DFT results

| formula | symmetry | case | theory | result | lab value |
|---|---|---|---|---|---|
| WZr7N8 | P-3m1 | - | PBEsol | density 8.137 g/cm³; mean distance to the nearest neighbour 2.266 Å; lattice constant a 6.197 Å; lattice constant c 5.734 Å; mean distance from the Zr site to its 6 nearest neighbours 2.301 Å | - |
| KI3 | I4/mmm | - | PBEsol | density 4.299 g/cm³; mean distance to the nearest neighbour 3.265 Å; lattice constant a 4.617 Å; lattice constant c 15.21 Å; mean distance from the K site to its 4 nearest neighbours 3.265 Å | - |
| AlNbHfC | P-6m2 | ordered P-6m2 structure with 0% unlike-atom pairs | PBE | density 8.219 g/cm³; mean distance to the nearest neighbour 2.398 Å; lattice constant a 3.202 Å; lattice constant c 28.25 Å | - |
| BiGaSr2O6 | Fm-3m | - | PBEsol | density 6.968 g/cm³; mean distance to the nearest neighbour 2.149 Å; lattice constant a 8.063 Å; mean distance from the Bi site to its 6 nearest neighbours 2.072 Å | - |
| NbAlPb2O6 | P4/mmm | - | PBE | density 8.355 g/cm³; mean distance to the nearest neighbour 2.107 Å; lattice constant a 3.984 Å; lattice constant c 7.891 Å; mean distance from the Pb site to its 12 nearest neighbours 2.815 Å | - |
| AlScIn2O6 | P-6m2 | - | PBEsol | density 5.555 g/cm³; mean distance to the nearest neighbour 2.003 Å; lattice constant a 3.362 Å; lattice constant c 12.14 Å; mean distance from the In site to its 6 nearest neighbours 2.205 Å | - |
| Al8C3Sn3 | C2/m | - | PBEsol | density 4.170 g/cm³; mean distance to the nearest neighbour 2.150 Å; lattice constant a 21.89 Å; lattice constant b 3.255 Å; lattice constant c 7.117 Å; β of the conventional cell 107.3 ° | - |
| NbTaN2 | P-3m1 | ordered P-3m1 structure with 12% unlike-atom pairs | PBEsol | density 12.02 g/cm³; mean distance to the nearest neighbour 2.190 Å; lattice constant a 2.950 Å; lattice constant c 22.13 Å | - |
| AlPt | P4/mmm | - | PBEsol | density 12.81 g/cm³; mean distance to the nearest neighbour 2.663 Å; lattice constant a 3.194 Å; lattice constant c 2.823 Å; mean distance from the Al site to its 10 nearest neighbours 2.695 Å | AlPt (P213): density 12.8 g/cm³ (X-ray) |
| Al3YN4 | Pm-3m | - | r2SCAN | density 4.529 g/cm³; mean distance to the nearest neighbour 2.179 Å; lattice constant a 4.359 Å; mean distance from the Y site to its 6 nearest neighbours 2.179 Å | - |
| CoBaSO | Cmcm | spins antiparallel between neighbouring (100) planes | PBEsol | density 5.551 g/cm³; mean distance to the nearest neighbour 2.224 Å | - |
| La2CdSnO6 | P4/mmm | - | PBEsol | density 7.098 g/cm³; mean distance to the nearest neighbour 2.177 Å; lattice constant a 4.124 Å; lattice constant c 8.320 Å; mean distance from the Cd site to its 6 nearest neighbours 2.105 Å | - |
| InBN2 | P3m1 | - | rev-vdW-DF2 | density 6.390 g/cm³; mean distance to the nearest neighbour 1.868 Å; lattice constant a 2.976 Å; lattice constant c 10.41 Å; mean distance from the In site to its first shell of neighbours 2.096 Å | - |
| Heusler Co2FeIn | Fm-3m | - | PBEsol | density 9.381 g/cm³; mean distance to the nearest neighbour 2.550 Å; lattice constant a 5.890 Å; mean distance from the In site to its 8 nearest neighbours 2.550 Å | a = 5.716 Å (diffraction) |
| Ca3LaTa3O12 | R3m | - | PBEsol | density 6.908 g/cm³; mean distance to the nearest neighbour 2.029 Å; lattice constant a 5.561 Å; lattice constant c 26.76 Å; mean distance from the Ca site to its 12 nearest neighbours 2.776 Å | - |
| wurtzite MgSe | - | - | r2SCAN | density 3.274 g/cm³; mean distance to the nearest neighbour 2.570 Å; lattice constant a 4.216 Å; lattice constant c 6.806 Å; shortest distance from Mg to another atom 2.570 Å | a = 4.145, c = 6.723 Å (hexagonal); MgSe (rock salt, Fm-3m): density 4.21 g/cm³ |
| SrCa3S | Pm-3m | - | PBE | density 2.125 g/cm³; mean distance to the nearest neighbour 3.099 Å; lattice constant a 5.723 Å; mean distance from the Sr site to its 12 nearest neighbours 4.047 Å | - |
| AgLiB2Si2 | P-3m1 | - | PBE | density 3.902 g/cm³; mean distance to the nearest neighbour 2.253 Å; lattice constant a 3.436 Å; lattice constant c 8.018 Å; mean distance from the Ag site to its 12 nearest neighbours 2.912 Å | - |
| PtZnAs2 | R3m | - | PBEsol | density 7.901 g/cm³; mean distance to the nearest neighbour 2.398 Å; lattice constant a 4.024 Å; lattice constant c 18.44 Å; mean distance from the Pt site to its 4 nearest neighbours 2.407 Å | - |
| WSn2SiO8 | R3m | - | r2SCAN | density 3.014 g/cm³; mean distance to the nearest neighbour 1.756 Å; lattice constant a 5.827 Å; lattice constant c 32.46 Å; mean distance from the W site to its 4 nearest neighbours 1.784 Å | - |
| InSc4N5 | I4/m | - | PBEsol | density 5.298 g/cm³; mean distance to the nearest neighbour 2.188 Å; lattice constant a 7.130 Å; lattice constant c 4.496 Å; mean distance from the In site to its 6 nearest neighbours 2.308 Å | - |
| HgCdTe2 | P-4m2 | - | PBEsol | density 6.898 g/cm³; mean distance to the nearest neighbour 2.807 Å; lattice constant a 4.594 Å; lattice constant c 6.482 Å; mean distance from the Te site to its 4 nearest neighbours 2.811 Å | - |
| Cd2RhW | Fm-3m | - | PBE | density 12.20 g/cm³; mean distance to the nearest neighbour 2.828 Å; lattice constant a 6.531 Å; mean distance from the W site to its 8 nearest neighbours 2.828 Å | - |
| Li2CrFeO4 | I-4m2 | - | PBE | density 4.325 g/cm³; mean distance to the nearest neighbour 2.008 Å; lattice constant a 4.025 Å; lattice constant c 8.803 Å; mean distance from the Cr site to its 6 nearest neighbours 2.008 Å | - |